First-principles data

GGA-PBEsol run on ZrIrPtZn (#119) finished: mean atomic volume = 16 Å^3/atom
r²SCAN-L run on anti-rutile Ti₂N finished: mean atomic volume = 12 Å^3/atom [experiment: volume 12.37 Å³/atom (diffraction)]
HISS run on TiMnRhGe (#216), +1.6% (001) biaxial strain finished: mean atomic volume = 13 Å^3/atom
GGA-PBEsol run on Ba2SrSO6 (Fm-3m), at 4.5 GPa finished: mean atomic volume = 13 Å^3/atom
r2SCAN meta-GGA run on ordered Cd₀.₇₅Zn₀.₂₅O (#6) finished: mean atomic volume = 15 Å^3/atom
HISS run on ordered Mo₀.₂₅W₀.₇₅ (#123) finished: mean atomic volume = 16 Å^3/atom
PET-OMAD-S (machine-learned potential) run on Ta₂TiV₂N₅ (#156) finished: mean atomic volume = 10 Å^3/atom
HSE06 hybrid DFT run on Y3SbTe2 (Immm) finished: mean atomic volume = 29 Å^3/atom